Computed values

DFT-LDA run on skippenite (Bi2Se2Te) in R-3m, sheet, 1 layer finished: E_vac − E_CBM = 4.99 eV
GGA-PBEsol run on Si2CGe in P3m1, (11-20) surface, 8.6 Å film finished: mean NN distance = 2.009 Å, slab thickness d between the centres of the outermost atoms = 8.334 Å, closest atom–atom distance = 1.825 Å
PW91 run on LiBSiO4 in I-4, neutral B-on-Si antisite, 35-atom cell finished: total spin moment per cell = 1 μB, maximum site-projected spin moment = 0.185 μB
RPBE run on WC-type niobium nitride, (11-20) surface, thickness t = 14.8 Å finished: electronic DOS in a window of about ±0.2 eV centered on the Fermi energy = 0.352 states/eV per atom
AM05 run on hexagonal Ca2Y2CAs2 in No. 187 (remark: doubtful: the average over energy may be far from the value at the Fermi level itself, and can even change the other way) finished: electronic DOS in a window of about ±0.4 eV centered on the Fermi energy = 0.173 states/eV per atom
AM05 run on GeSi7 in Pm, As substituting for Si (site 1 of 7), 1 in 28 (remark: doubtful: it includes the strain energy of another functional's geometry) finished: energy of substitution = 0.44 eV
GGA-PBE run on willemite-II Si3N4 in I-43d, Se substituting for N, 1 in 16 (remark: doubtful) finished: total spin moment per cell = 0.000 μB, maximum site-projected spin moment = 0.000 μB
DFT-LDA run on orthorhombic ZrTiGe2 in No. 38, (0 1 0) surface, thickness t = 3.9 Å finished: E_vac − EF = 4.14 eV
GGA-PBEsol run on tetragonal In2GaP3 in No. 119, (1 0 0) surface, thickness t = 4.0 Å finished: theoretical energy gap = 1.47 eV
GGA-PBE run on ferroelectric lithium niobate in No. 161, neutral hydrogen in an interstitial position, calculated in a cell of 40 atoms finished: largest host-atom relaxation distance = 0.268 Å
PET-OMAD-S (machine-learned potential) run on LiRuGa2 in Fm-3m finished: cell volume per atom = 13.4 Å³/atom; vs lab value: volume 14.03 Å³/atom (diffraction)
RPBE run on rhombohedral PbSiCTe in No. 160 (remark: doubtful: it includes the strain energy of another functional's geometry) finished: heat of formation = 0.54 eV per atom